First-principles data

formula, space group, case, measured, method, remark, result
cubic Eu3CdO, Pm-3m, (211) slab, -, r2SCAN, -, workfunction 2.45 eV
monoclinic ZrTi5C6, C2/m, -, -, r2SCAN, -, bulk modulus B0 253 GPa
orthorhombic Ca2CdP2, Cmc21, -, "volume = 23.95 Å³/atom (296 K, diffraction)", HSE06+D3, -, V/N 22.3 A^3/atom
triclinic Ba4Au7AlF32, P1, -, -, r2SCAN, -, total magnetic moment per atom 0.00 μ_B/atom
tetragonal BaLa2PtO5, P4/mbm, -, -, r²SCAN+rVV10, -, degree of elongation of the equilibrium particle shape 1; degree of flatness of the equilibrium particle shape 1.036; ⟨γ⟩_Wulff 1.46 J/m2; formation energy E_f of 5 nm NPs -2.780 eV atom⁻¹
monoclinic Pb16Tm7LuSb8O48, C2, -, -, r²SCANh, 4f levels left out, theoretical band gap with SOC 3.75 eV
tetragonal Nb3Ga2, P4/mbm, spin polarisation off, Nb3Ga2 (P4/mbm): volume = 16.77 Å³/atom (diffraction), r2SCAN, -, V/N 16.7 A^3/atom
Mg2Si, Fm-3m, start: r²SCAN, smallest direct gap = 2.17 eV, G0W0@r²SCAN, -, minimum direct gap from r²SCAN-based G₀W₀ 2.67 eV; smallest vertical gap minus band gap by single-shot GW on r2SCAN orbitals 1.90 eV